DFT results

Sc3GaAlN5 in I4mm (-0.75% biaxial strain in the (001) plane) was studied in GGA-PBEsol, where its atomic volume equals 10.3 Å³ per atom. Ba3SnTi2O9 in Amm2 was studied in rigid-ion Morse (force field) (remark: doubtful), where its atomic volume equals 13.2 Å³ per atom. Cd2SeTe in P-4m2 (+3% biaxial strain in the (001) plane) was studied in GGA-PBEsol, where its atomic volume equals 31.6 Å³ per atom. CdZnSnO4 in Pmc21 (pressurized to 4 GPa) was studied in SevenNet-0 (machine-learned potential), where its atomic volume equals 12.0 Å³ per atom. Within GGA-PBE, MgZnNF in P3m1 is found to have an atomic volume of 14.3 Å³ per atom. ScSn3Ge4 in Pm-3m was studied in r²SCAN, where its atomic volume equals 23.2 Å³ per atom. CaF2-type cobalt disilicide was studied in GFN1-xTB (tight binding), where its atomic volume equals 13.7 Å³ per atom. In experiments on it, the volume is 12.87 Å³/atom (diffraction). Co7Ga6Ge2 in Fd-3m was studied in GGA-PBE, where its atomic volume equals 12.6 Å³ per atom. Within GGA-PBEsol, TiSi2GeO8 in P-1 is found to have an atomic volume of 8.9 Å³ per atom. Within PBE+D3, Ba2O3 in I41md is found to have an atomic volume of 19.6 Å³ per atom. Within PBE+U, Mg4V2O9 in P-3c1 is found to have an atomic volume of 10.3 Å³ per atom. PbZnSSe in P3m1 (+1.5% uniaxial deformation along [0001]) was studied in LDA, where its atomic volume equals 23.3 Å³ per atom.